First-principles data

DFT-r2SCAN gives Sc2AlN3 (P4/mmm) a shear modulus (Hill average) of 174.9 GPa, a Young's modulus (Hill average) of 415.6 GPa, an elastic constant C11 of 466.8 GPa, an elastic constant C12 of 62.01 GPa and an elastic constant C13 of 131.3 GPa.
DFT (LDA) predicts that orthorhombic Ag3PS4 (No. 31) (+3.6% biaxial strain in the (001) plane) has a mean electron mass of 0.22 m_e.
DFT-PBEsol gives hexagonal Ca3Li3SbPAs (No. 174) a volume of 21.2 Å³/atom.
PET-OMAD-S (machine-learned potential) gives hexagonal TaScS2 (No. 187) an energy of formation of -1.06 eV/atom.
DFT-PBEsol predicts that monoclinic Ga3AlO6 (No. 8) (+0.75% shear strain between [100] and [010]) has a mean distance to the nearest neighbour of 1.857 Å, a shortest distance from O to its first shell of neighbours of 1.834 Å and a longest distance from O to its first shell of neighbours of 2.071 Å.
GW (G₀W₀@PBE) gives cubic SrTiO3 (No. 221) (+4.5% biaxial strain in the (001) plane, other dimensions held) a computed band gap of 2.94 eV. Measurements on unstrained SrTiO3 (Pm-3m) find a band gap of 3.2 eV (powder, photoelectrochemical photocurrent spectrum).
DFT-PBEsol predicts that orthorhombic FeGeSi (No. 46) (no spin) has an energy relative to the ferromagnetic start of 71.03 meV per Fe atom.
MACE-MPA-0 (machine-learned potential) gives hexagonal CeIr3B2 (No. 191) an energy of formation of -0.68 eV/atom.
PBE+D3(BJ) gives monoclinic Pt3S2Se4 (No. 12) (C2/m order with 50% unlike pairs) a volume of 19.0 Å³/atom.
SCAN gives ZrTiGe2 (Pmma) (+1% biaxial strain in the (001) plane) a density of states within about 0.4 eV of the Fermi level of 0.476 states/eV per atom.
DFT-PBEsol gives wurtzite SiGe (No. 186) a hole mass (harmonic mean over directions) of 0.167 m_e.
PBE+D3(BJ) predicts that trigonal GePtS2Se2 (No. 156) (-1.5% biaxial strain in the (0001) plane) has a volume of 19.9 Å³/atom.
DFT-PBE predicts that rhombohedral BiFe2AlO6 (No. 146) has a computed band gap of 0.65 eV.
DFT-r2SCAN gives trigonal CuIn (No. 164) (on the lattice of AuIn) a mean distance to the nearest neighbour of 2.622 Å and a mean distance from the Cu site to its 6 nearest neighbours of 2.622 Å.
MACE-MPA-0 (machine-learned potential) gives NiAgPt2 (P4/mmm) a volume of 15.0 Å³/atom.
DFT-PBE predicts that orthorhombic CdMgSSe (No. 25) has a volume of 26.4 Å³/atom.